DFT results

Within PBE+U, SrBi2Ni2O7 [C2] is found to have a volume of 17.0 Å³/atom. A two-dimensional (2D) nanosheet of WMoS3Se (-0.8% uniaxial strain in its plane, at right angles to a shortest lattice vector) was studied in r2SCAN, where its theoretical smallest direct gap equals 1.810 eV. Experiment gives Ag (Fm-3m) at ambient pressure a band gap of 0 eV (a metal, no gap). Within WC, Ag [Fm-3m] (at 3 GPa) is found to have a theoretical band gap of 0.00 eV. Within PBE, ordered Hf0.5Ti0.5Si2 [Amm2] is found to have a density of states within about 0.2 eV of the Fermi level of 0.238 states/eV per atom. IrAl3 [R-3m] (-2.4% uniaxial strain along [1-100], other dimensions held) was studied in LDA (remark: doubtful), where its mean Fermi velocity equals 6.504 10⁵ m/s. Within PBEsol, Mg4SSeTe2 [P-42m] is found to have a volume of 28.5 Å³/atom. PbTaCSn [P3m1] was studied in r²SCAN+rVV10, where its volume equals 21.0 Å³/atom. ScAuGe [P4_222] was studied in SCAN (remark: doubtful: it includes the strain energy of another functional's geometry), where its formation energy equals -0.50 eV/atom. Measurements on SiO2 (α-quartz, P3121) find a band gap of 8.9 eV. silicon dioxide [Fd-3m] was studied in HSE06@PBE, where its theoretical band gap equals 7.14 eV. In experiments on NaIn (Fd-3m), the volume is 24.63 Å³/atom (diffraction). NaIn [Pm-3m] was studied in MACE-MPA-0 (machine-learned potential), where its volume equals 27.7 Å³/atom. Ga8Se7S [P3m1] (at 1 GPa) was studied in PBE0@PBE, where its theoretical band gap equals 2.15 eV. Within r2SCAN, HfTaC2 [P4/mmm] is found to have a formation energy of -0.98 eV/atom. Within PW91, MnFeIn4O8 [F-43m] (remark: not the ground state) is found to have a magnetic moment of 0.65 μB/atom. CdGeSTe [R3m] was studied in r2SCAN, where its electron effective mass equals 0.23 m_e. BaLaCu2O6 [P4/mmm] was studied in SevenNet-0 (machine-learned potential), where its bulk modulus equals 141 GPa. Within LDA, PdAl2Si2 [P-3m1] is found to have a density of states within about 0.2 eV of the Fermi level of 0.304 states/eV per atom. Within PBEsol, Tl3ClBr2 [P-6m2] is found to have a hole mass (harmonic mean over directions) of 0.328 m_e, a shear modulus (Hill average) of 5.87 GPa, a Young's modulus (Hill average) of 16.14 GPa, an elastic constant C11 of 23.02 GPa and an elastic constant C12 of 18.02 GPa. ordered K0.5Li0.5Te [P6_3/mmc] was studied in PBEsol, where its formation energy equals -0.65 eV/atom. Within PBEsol, V3MoNi8 [C2/m] (+3.6% shear strain between [001] and [010]) is found to have a density of states within about 0.4 eV of the Fermi level of 0.805 states/eV per atom, an energy relative to the unstrained cell of 6.639 meV/atom and a shear stress of 5.282 GPa. K2SrH2Br2 [P4/mmm] (at 8 GPa) was studied in PET-OMat-S+D3(BJ) (machine-learned potential), where its volume equals 23.2 Å³/atom. PtPdSi2 [Pmn2_1] (+2% biaxial strain in the (010) plane) was studied in PBEsol, where its volume equals 15.0 Å³/atom. Within HSE06@PBE, ordered W0.5Mo0.5O3 [P4mm] (-1.5% biaxial strain in the (001) plane) is found to have a theoretical band gap of 1.77 eV. Within GW (G0W0 from PBE), ZrPCl [P3m1] (+2.4% biaxial strain in the (0001) plane, other dimensions held) is found to have a theoretical band gap of 2.60 eV. Within PBEsol, Ti2MoGeSi5 [Cm] is found to have a density of states within about 0.2 eV of the Fermi level of 0.413 states/eV per atom. cubic zirconium monocarbide was studied in PBEsol, where its density of states within about 0.2 eV of the Fermi level equals 0.156 states/eV per atom and its mean Fermi velocity equals 5.546 10⁵ m/s. Measurements on unstrained LiBeP (P4/nmm) find a volume of 13.15 Å³/atom (diffraction). LiBeP [P4/nmm] (+0.5% biaxial strain in the (001) plane) was studied in PBE, where its volume equals 13.1 Å³/atom. Within PBE, CuFeRh2F12 [P-1] is found to have a density of 4.456 g/cm³, a mean distance to the nearest neighbour of 1.956 Å, a lattice constant a of 5.118 Å, a lattice constant b of 5.426 Å, a lattice constant c of 8.848 Å and a mean distance from the Rh site to its 6 nearest neighbours of 1.966 Å. Within r2SCAN, ZrTi3Ge4Si4 [C2] (-0.5% uniaxial strain along [001]) is found to have a longest distance from Ti to its first shell of neighbours of 3.327 Å and a mean transverse strain of 0.124 %. Within PBE+D3(BJ), ordered WSe1.5Te0.5 [Imm2] (-1.2% biaxial strain in the (010) plane) is found to have a longest distance from Se to its first shell of neighbours of 2.541 Å and a strain normal to the (010) plane of 0.500 %. Within LDA (VWN), nickel monoaluminide [C2/m] (-2% biaxial strain in the (010) plane) is found to have a density of states within about 0.2 eV of the Fermi level of 0.496 states/eV per atom. Within PBE, ordered Ge0.5Sn2.5N4 [Pm] (+1% biaxial strain in the (001) plane) is found to have a lattice constant a of 8.788 Å, a lattice constant b of 3.443 Å, a lattice constant c of 8.772 Å, a density of 5.621 g/cm³, a mean distance to the nearest neighbour of 2.003 Å and a shortest distance from Ge to its first shell of neighbours of 1.856 Å. Al7N2P3As2 [Imm2] was studied in GFN1-xTB (tight binding), where its shear modulus (Hill average) equals 32.02 GPa, its Young's modulus (Hill average) equals 83.80 GPa, its Poisson's ratio (Hill average) equals 0.309, its Vickers hardness (empirical estimate) equals 4.835 GPa, its longitudinal speed of sound in a polycrystal equals 6.259 km/s and its transverse speed of sound in a polycrystal equals 3.294 km/s.